Within HSEsol, BiAl8Ga7Sb16 in P1, no. 1 is found to have a density of 5.09 g/cc and an energy relative to competing phases of 43 meV per atom.
Within r2SCAN+rVV10, TlSbCl4 in P2_1/c, no. 14 is found to have a cell volume per atom of 29.2 Å^3/atom.
Bi2Ca3O in Cmcm, no. 63 was studied in r2SCAN+rVV10, where its magnetic moment equals 0.00 μB/atom.
Within DFT (r2SCAN), BaGe7P10 in P1, no. 1 is found to have a cell volume per atom of 22.2 Å^3/atom.
Nb5TaC4 in C2/m, no. 12 was studied in DFT (r2SCAN), where its bulk elastic modulus equals 251 GPa.
Ge4TeS3 in Pmn2_1, no. 31 was studied in r2SCAN+rVV10, where its formation enthalpy equals -0.12 eV atom⁻¹.
OsSc8Si7O28 in Cm, no. 8 was studied in r2SCAN0, where its density equals 3.89 g/cc and its energy relative to competing phases equals 54 meV per atom.
When GaMgY (P-62m) is measured, the volume is 22.47 Å³/atom (293 K, diffraction). GaMgY in P-62m, no. 189 was studied in DFT (r2SCAN), where its cell volume per atom equals 22.5 Å^3/atom.
Within the study of doping limits (r2SCAN, against HSE06's band edges), Ba7SrTi8O24 in I4mm is found to have an n-type doping limit below the CBM of -0.93 eV, a p-type doping limit above the VBM of 0.95 eV and a lower of the two doping limits, each measured into the gap from its band edge of -0.93 eV.
Within DFT (r2SCAN), Cu11Y3(011) in Immm, no. 71 (remark: on (011), with the saddle 0.49 eV below the gas) is found to have a r2SCAN activation energy for H2O dissociation from the gas phase of 0.00 eV.
Within r2SCAN+rVV10, BeHg2Te3 in Cmc2_1, no. 36 is found to have a density of 7.36 g/cc, an energy relative to competing phases of 13 meV per atom and a cohesive energy of 2.40 eV atom⁻¹.
Al8Mn4Th in I4/mmm, no. 139 was studied in DFT (r2SCAN), where its shear modulus of elasticity equals 74 GPa and its elastic modulus equals 177 GPa.